Crystal; Symmetry; measured; Method; Long-wavelength birefringence in the independent-particle approximation; n(0) (IPA)
BaGa2As2; P21/c; -; r2SCAN with independent particles and HSE06's gap, at long wavelengths; 0.221; 3.39
Y4Ti3SnO14; No. 166; -; r2SCAN with independent particles and HSE06's gap, at long wavelengths; 0.041; 2.10
calcite-type AlBO3; R-3c; -; r2SCAN with independent particles and HSE06's gap, at long wavelengths; 0.065; 1.71
Ga2TeSe2; I41md; -; r2SCAN with independent particles and HSE06's gap, at long wavelengths; 0.003; 2.57
InAlSeS2; No. 36; -; r2SCAN+rVV10 with independent particles and HSE06's gap, at long wavelengths; 0.069; 2.46
CuV4O11; No. 8; -; r2SCAN+U with independent particles and r2SCAN+U's gap, at long wavelengths; 0.192; 2.62
chalcopyrite MgSiAs2; -; -; r2SCAN with independent particles and HSE06's gap, at long wavelengths; 0.024; 2.93
sulvanite Cu3TaS4; -; Cu3TaS4 (P-43m): refractive index 2.45 (film, at 477 nm, optical interference fringes); r2SCAN with independent particles and HSE06's gap, at long wavelengths; 0.000; 2.41